Simulation summary

According to optB88-vdW+U+SOC, rhombohedral MnCaF$_{6}$ (R$\bar{3}$, #148) (+1.5% biaxial strain in the (0001) plane) has a magnetization M of 0.37 μB per atom.

According to HSE06, Na3LuI6 (R3) has a calculated minimum vertical band gap of 4.765 eV.

According to r²SCAN+D3(BJ), trigonal ZrP$_{2}$O$_{6}$F$_{2}$ (P$\bar{3}$m1, #164) has a lattice parameter a of 5.460 Å, a density of 3.181 g/cm^3 and a ⟨d$_{NN}$⟩ of 1.566 Å.

At the HSE06 level, τ-AlMn (-0.8% biaxial strain in the (110) plane) shows a calculated bandgap of 0.00 eV.

According to PET-MAD-S 1.6 (machine-learned potential), anatase (TiO$_{2}$) (-2% biaxial strain in the (100) plane) has a V/N of 11.1 A^3/atom. Experiment gives unstrained TiO2 (I41/amd) a volume of 11.35 Å³/atom (298 K, diffraction).

At the r²SCAN level, Ba3CaTe4 (Cmmm) shows a calculated bandgap of 1.92 eV.

At the GGA-PBEsol level, orthorhombic InScN$_{2}$ (Amm2, #38) shows a V/N of 11.9 A^3/atom.

According to HSE06, rhombohedral CoFrF$_{6}$ (R$\bar{3}$, #148) has a formation energy from the elements of -1.88 eV/atom.